{"formula": "B4N3Sb", "sg": "Amm2, #38", "xc": "DFT (r2SCAN)", "V/N [A^3/atom]": 11}
{"formula": "K2LiTiCl6", "sg": "P-3m1, #164", "xc": "TASK", "net spin moment [μB per atom]": 0.1}
{"formula": "Cs2SnBrCl3I2", "sg": "Cm, #8", "xc": "evGW0@r²SCAN", "computed E_gap [eV]": 3.8}
{"formula": "Na4AuI2Cl", "sg": "P-1, #2", "xc": "DFT (PBEsol)", "E_f [eV atom⁻¹]": -1.1}
{"formula": "Co5Pb", "sg": "Cmmm, #65", "xc": "BEEF-vdW", "E_f [eV atom⁻¹]": 0.3}
{"formula": "MgPbZnSe3", "sg": "P3m1, #156", "xc": "PET-OMat-S (machine-learned potential)", "E_f [eV atom⁻¹]": -0.7}
{"formula": "Ru2CoPt4Al", "sg": "P4/mmm, #123", "case": "lattice fixed to that of Ru2CoPt4Cu", "xc": "DFT (r2SCAN)", "net spin moment [μB per atom]": 0.5}
{"formula": "PtNi3S6", "sg": "R-3, #148", "case": "50% unlike-species pairs, R-3 ordering", "xc": "DFT (r2SCAN)", "computed E_gap [eV]": 0.0}
{"formula": "BeCuGaSe3", "sg": "Cc, #9", "case": "+1% biaxial (001) strain at constant perpendicular cell length", "xc": "hybrid DFT (HSE06)", "computed E_gap [eV]": 2.0}
{"formula": "In2SbAl2P5", "sg": "I-4m2, #119", "xc": "optB86b-vdW", "remark": "doubtful: it includes the strain energy of another functional's geometry", "E_f [eV atom⁻¹]": -0.2}
{"formula": "Co4AsP3Se4", "sg": "Cm, #8", "xc": "hybrid DFT (HSE06)", "remark": "doubtful: it includes the strain energy of another functional's geometry", "E_f [eV atom⁻¹]": -0.5}
{"formula": "Pd3Au3In2", "sg": "Pmmm, #47", "xc": "DFT (r2SCAN)", "remark": "doubtful: two programs disagree under PBEsol", "index of refraction at 193 nm": 1.443}
{"formula": "In2Ga2PSb3", "sg": "P3m1", "case": "at 6 GPa", "xc": "r²SCAN0", "remark": "doubtful", "computed lowest direct band-gap energy E_dir [eV]": 0.558}
{"formula": "Ba2VO3H", "sg": "Immm, #71", "xc": "DFT (r2SCAN)", "B0 [GPa]": 100}
{"formula": "WMn3Te8", "sg": "R-3m", "xc": "N12-SX", "net spin moment [μB per atom]": 0.8}
{"formula": "Y2CoRu2", "sg": "Immm, #71", "xc": "DFT (r2SCAN)", "B0 [GPa]": 118}
{"formula": "GeBi2Te4", "sg": "R-3m", "case": "-1.2% uniaxial strain along [11-20]", "xc": "DFT-LDA", "hole effective mass mh* harmonically averaged over directions [m_0]": 0.054, "ΔE vs. the undeformed cell [meV atom⁻¹]": 0.921, "uniaxial stress σ (positive in tension) [GPa]": -0.784}
{"formula": "SrPdTl", "sg": "P-62m, #189", "xc": "DFT (r2SCAN)", "V/N [A^3/atom]": 25}
{"formula": "diniobium carbide", "sg": "P-3m1, #164", "case": "(10-10) biaxial strain, ε = +1.5%", "xc": "LAK", "mean density of states in a window of roughly ±0.2 eV centred on EF [states/eV per atom]": 0.291, "avg. Fermi velocity vF [10⁵ m/s]": 3.714}
{"formula": "zinc sulfide", "sg": "P63mc, #186", "xc": "DFT (r2SCAN)", "a [angstrom]": 3.810, "unit-cell edge length c [angstrom]": 49.77, "theoretical density [g/cc]": 4.137, "nearest-neighbor distance averaged over all atoms [angstrom]": 2.333, "d_min(S–first shell) [angstrom]": 2.333, "largest S–ligand distance in the first coordination shell [angstrom]": 2.338, "lab value": "a = 3.82, c = 50.08 Å (16-layer polytype, diffraction); ZnS (hexagonal, P63mc): density 4.09 g/cm³"}
{"formula": "AgInSiSe4", "sg": "I-4, #82", "xc": "DFT (PBEsol)", "c13 [GPa]": 26.92, "c33 [GPa]": 49.35, "c44 [GPa]": 24.59, "Voigt-Reuss-Hill Poisson ratio ν_VRH": 0.268, "polycrystalline longitudinal sound velocity [km s⁻¹]": 3.355, "transverse elastic wave velocity in the polycrystal [km s⁻¹]": 1.888}
{"formula": "LaCo", "sg": "P63/mmc, #194", "case": "(0001) biaxial strain, ε = -0.5%", "xc": "MACE-MPA-0 (machine-learned potential)", "ΔE vs. the undeformed cell [meV atom⁻¹]": 0.401, "average of the two in-plane principal stresses (tension taken as positive) [GPa]": -0.568}
{"formula": "hafnium oxide", "sg": "Pbcn, #60", "case": "uniaxial [001] strain of +0.75%", "xc": "hybrid DFT (HSE06)", "remark": "doubtful: two programs disagree under PBEsol", "hole effective mass mh* harmonically averaged over directions [m_0]": 3.098}
{"formula": "Pb3CdS4", "sg": "P-43m, #215", "xc": "r²SCAN+rVV10", "strong-absorption edge at α = 10 × 10⁴ cm⁻¹ [eV]": 2.272, "reflectance (589 nm) [%]": 26.68, "index of refraction at 589 nm": 3.100, "optical extinction coefficient at a wavelength of 589 nm": 0.318, "index of refraction at 193 nm": 1.247, "optical extinction coefficient at a wavelength of 193 nm": 1.817}